DFT results

PBE predicts that a (11-20) slab of ordered Hg0.5Zn0.5Se0.5Te0.5 [R3m] (6.4 Å thick layer) has a calculated minimum vertical band gap of 1.605 eV. PBEsol gives ordered Cd0.75Zn0.25S0.25Se0.75 [Cm] a calculated minimum vertical band gap of 0.588 eV. HSE06+D3(BJ) predicts that a slab model of the (001) surface of tin dioxide (t ≈ 8 Å, outermost O atoms replaced with Se) has a calculated minimum vertical band gap of 1.382 eV. HSE06 gives a (10-10) slab of wurtzite aluminum phosphide [P6_3mc] (10.1 Å thick layer) a calculated minimum vertical band gap of 2.707 eV. Experiment gives bulk AlP (F-43m) a smallest direct gap of 3.62 eV. revPBE+D3 gives the (11-20) surface of Cd5S3Se2 [R3m] (8.5 Å film) a calculated minimum vertical band gap of 1.778 eV. HSE06@PBE gives cubic indium phosphide [F-43m] a calculated minimum vertical band gap of 1.114 eV. As measured, InP (F-43m) has a band gap of 1.35 eV (sphalerite, at Γ). PW91 predicts that a (11-20) slab of ordered Mg0.5Zn0.5O [R-3m] (9.1 Å thick layer) has a calculated minimum vertical band gap of 1.123 eV. Measurements on Mg0.5Zn0.5O (alloy, P63mc) find a band gap of 4.5 eV (film). HSE06 gives the (11-20) surface of In2CS [R3m] (7.7 Å film) a calculated minimum vertical band gap of 1.258 eV. HSE06 predicts that the (100) surface of Mg6SiSnGe [Imm2] (9.2 Å film) has a calculated minimum vertical band gap of 0.876 eV. HSE06@PBE gives a (100) slab of ordered Mg0.75Zn0.25O [I4/mmm] (10.7 Å thick layer) a calculated minimum vertical band gap of 4.517 eV. PBEsol gives the (11-20) surface of Sn2GeSi [P3m1] (8.6 Å film, hydrogen-capped) a calculated minimum vertical band gap of 0.916 eV. HSE06@PBE predicts that the (11-20) surface of Sr2Cl2BrI [R3m] (7.2 Å film) has a calculated minimum vertical band gap of 4.654 eV. HSE06@PBE predicts that a two-dimensional structure of antimony selenide [Pnma] (3-layer) has a calculated minimum vertical band gap of 1.336 eV. Measurements on bulk Sb2Se3 (Pnma) find a smallest direct gap of 1.22 eV. rVV10 gives MoSeTe [P3m1] (remark: doubtful: the gap is so narrow that the bands may be crossed or inverted) a calculated minimum vertical band gap of 0.727 eV. HSE06@PBE predicts that a (11-20) slab of AlBNP [P3m1] (6.3 Å thick layer) has a calculated minimum vertical band gap of 2.717 eV. PBE0@PBE predicts that a (10-10) slab of cesium magnesium chloride [P6_3/mmc] (12.5 Å thick layer) has a calculated minimum vertical band gap of 7.157 eV. Experiment gives bulk CsMgCl3 (P63/mmc) a band gap of 8.5 eV. GLLB-SC gives a sheet of HfZrS4 [C2/m] (2 layers) a calculated minimum vertical band gap of 2.157 eV. r2SCAN predicts that a (100) slab of ordered Mg0.2Zn0.8O [C2/m] (17.4 Å thick layer) has a calculated minimum vertical band gap of 0.178 eV. In experiments on Mg0.2Zn0.8O (alloy, Fm-3m), the smallest direct gap is 4.73 eV (film, abstract says band gap). PBEsol predicts that the (110) surface of ZrTiO4 [Pmc21] (3.6 Å film) has a calculated minimum vertical band gap of 3.784 eV. In experiments on bulk ZrTiO4 (alloy, Pbcn), the band gap is 3.65 eV (diffuse reflectance at room temperature). HSE06@PBE gives a two-dimensional structure of Bi3SbTe6 [Cm] (3-layer) a calculated minimum vertical band gap of 0.640 eV. rev-vdW-DF2 predicts that a two-dimensional structure of alpha-germanium selenide [Pnma] (1-layer slab) has a calculated minimum vertical band gap of 1.143 eV. When GeSe (Pnma) is measured, the smallest direct gap is 1.52 eV (nanostructure, 4 layers, diffuse reflectance). r2SCAN predicts that a (11-20) slab of ordered Hf0.5Zr0.5Se2 [R-3m] (4.9 Å thick layer) has a calculated minimum vertical band gap of 0.587 eV. rev-vdW-DF2 predicts that a two-dimensional structure of ordered Sn0.5Ge0.5Se2 [P2/m] (1-layer slab) has a calculated minimum vertical band gap of 0.337 eV. HSE06 predicts that ordered CdS0.5Te0.5 [P3m1] has a calculated minimum vertical band gap of 0.966 eV.